Formula  Symmetry  System  Theory  Remark  Result  experiment
K2BeSnTe4  #121  -  strained cells' levels (r2SCAN, without spin-orbit coupling)  -  conduction-band deformation potential 1.1 eV  -
Ga2Ge2S5  #33  -  DFT-r2SCAN  -  ΔEf -0.6 eV atom⁻¹  -
CsMnH3  P63/mmc  -  r2SCAN with independent particles and HSE06's gap, at long wavelengths  -  long-wavelength birefringence in the independent-particle approximation 0.219; long-wavelength refractive index (IPA) 1.90  -
pyrochlore yttrium pyrogermanate  #227  temperature: 300, mass of: Y, mass: 169.0  Boltzmann equation in the hybrid HSE06, with Y's mass set to 169  -  average lattice thermal conductivity at 300 K from the Boltzmann transport equation (HSE06, mass of one element changed) 5.91 W/mK; κL along the highest-κL direction with one element's mass modified (BTE, HSE06, 300 K) 5.91 W/mK; lattice thermal conductivity along the least conductive direction at 300 K (BTE, HSE06, atomic mass of one element changed) 5.91 W/mK; κL,max/κL,min at 300 K (HSE06 phonon BTE, mass of one element altered) 1.00; average isotopically pure lattice thermal conductivity at 300 K (BTE, HSE06, atomic mass of one element changed) 5.93 W/mK; HSE06-BTE average phonon linewidth normalized by frequency at 300 K with mass substitution on one element 2.25 %  -
Ni5ZrO4(BO3)2  #26  -  r2SCAN+U  -  volumetric mass density 5.27 g/cc; energy above the lowest-energy combination of other phases 51 meV/atom  -
In4Sb2S9  P-3c1  -  r2SCAN+rVV10  -  volumetric mass density 4.73 g/cc; energy above the lowest-energy combination of other phases 77 meV/atom; crystal binding energy relative to isolated atoms 3.48 eV atom⁻¹  -
olivine-type Mg2SiS4  #62  -  AMSET without the carriers' screening of phonons (r2SCAN's bands fitted to HSE06's, with spin-orbit coupling)  -  relative contribution of polar optical phonons to electron scattering in the pure crystal at 600 K 97 %; best-to-worst-axis S²σ ratio at 600 K from AMSET, at the electron concentration that maximizes the best-axis S²σ 3.1; AMSET power factor at 600 K and optimal electron doping along the most favourable axis 4.7 μW/(cm K²); AMSET n-type conductivity at 600 K for n = 10¹⁹ cm⁻³ 21 S/cm; μn from AMSET at 600 K and 10¹⁹ electrons/cm³ 13 cm²/(V s)  -
BiTaO4  Pnna  -  DFT-r2SCAN  -  CBM effective mass 1.17 m₀  -
La2Pd4GaGe3  P-4m2  -  DFT-r2SCAN  -  volumetric mass density 8.46 g/cc; energy above the lowest-energy combination of other phases -6 meV/atom; crystal binding energy relative to isolated atoms 4.77 eV atom⁻¹; DOS(EF) 0.56 per eV per atom  -
SrBiSe2F  #11  -  r2SCAN+rVV10  -  volumetric mass density 6.30 g/cc; energy above the lowest-energy combination of other phases 7 meV/atom; crystal binding energy relative to isolated atoms 4.13 eV atom⁻¹  -
Ca5Sn3O  #140  -  DFT-r2SCAN  the magnetic order is undecided  net spin moment 0.0 μB per atom  -
zinc-blende GeSi  #216  -  time-dependent r2SCAN  -  energy of the dominant peak in the electron energy-loss spectrum from time-dependent DFT 16.6 eV  -
defect chalcopyrite zinc gallium telluride  -  -  DFT-HSE06  -  maximum directional lattice thermal conductivity κ_lat at T = 300 K (BTE with HSE06 force constants) 5.97 W/mK  -
CuZn2GaTe4  #121  -  DFT-r2SCAN  -  modulus of rigidity 27 GPa; Young's modulus 68 GPa  -
BaMgSi  #62  -  DFT-HSE06  -  ΔEf -0.4 eV atom⁻¹  -
Gd3InO6  #206  -  HSE06, on the structure from r2SCAN+rVV10  -  clamped-ion dielectric permittivity ε(∞) 3.82  -
Al4Se3S  #186  -  r2SCAN+rVV10  -  B0 32 GPa  -
SmMoO4F  #14  -  DFT-r2SCAN  -  highest zone-centre vibrational wavenumber excluding the longitudinal-optical (LO) shift 989 cm^-1; dS/dΩ of the strongest Raman line within 120–400 cm⁻¹ 36.8 10⁻⁹ per cm and steradian; integrated intensity of the strongest Raman peak between 120 and 400 cm⁻¹ relative to the whole spectrum 4 %; total Raman dS/dΩ (non-LO modes, 120–400 cm⁻¹) 330.4 10⁻⁹ per cm and steradian  -
CaAs3  #2  -  DFT-r2SCAN  -  modulus of rigidity 28 GPa; Young's modulus 70 GPa  -
Li2Cd2O3  #166  -  DFT-HSE06  -  computed E_gap 2.5 eV  -
barium magnesium fluoride  #36  -  DFT-r2SCAN  -  volume 14 Å³/atom  volume 14.50 Å³/atom (200 K, diffraction)
Na3Sn2  #166  -  DFT-r2SCAN  -  volumetric mass density 3.54 g/cc; energy above the lowest-energy combination of other phases 34 meV/atom; crystal binding energy relative to isolated atoms 2.17 eV atom⁻¹; DOS(EF) 0.33 per eV per atom  -
TaRh4Ga3  I4/mmm  -  DFT-r2SCAN  -  √⟨v_F²⟩ 3.60 10⁵ m/s; a-axis plasma energy ħω_p 4.97 eV; Drude plasma frequency for E ∥ b 4.97 eV; plasma frequency along the c axis 1.61 eV  -
OsSbTe  #14  -  r2SCAN+rVV10  -  ΔEf -0.1 eV atom⁻¹  -
CdInSbTe  #160  -  r2SCAN with independent particles and HSE06's gap  -  difference in optical absorption threshold between polarizations 0.16 eV; ε∞ (IPA) 9.77; theoretical maximum solar cell efficiency for a film 500 nm thick 28.8 %; α at λ = 589 nm 9.78 per μm  -
ZnZrN2  Pna21  (011) surface  DFT-r2SCAN  may be polar  specific surface energy 1.7 J/m²  -
brownmillerite Sr2MnGaO5  -  -  DFT-r2SCAN  -  volume 13 Å³/atom  volume 13.32 Å³/atom (diffraction)
MnPdSeO6  #163  -  r2SCAN+U  -  B0 140 GPa  -
SrPd2Zn3  #191  -  isotropic Eliashberg theory in r2SCAN  -  isotropic Eliashberg Tc 0.2 K  -
Ta2NbB4  #71  -  DFT-r2SCAN  -  volumetric mass density 11.41 g/cc; energy above the lowest-energy combination of other phases -3 meV/atom; crystal binding energy relative to isolated atoms 7.57 eV atom⁻¹; DOS(EF) 0.25 per eV per atom  -
GeSb3Te6  #146  -  DFT-r2SCAN  -  second-highest principal plasma energy divided by the highest 1; solar absorptance of a flat surface 43 %; negative of the ratio of the real to the imaginary part of the permittivity at 1064 nm 0.00; reflectance at 1064 nm 52 %; variation of reflectance R with polarisation at 1064 nm 1 points  -
tin selenide  #62  -  perturbation theory (r2SCAN)  -  ε_inf specified in the AMSET settings 15.0  -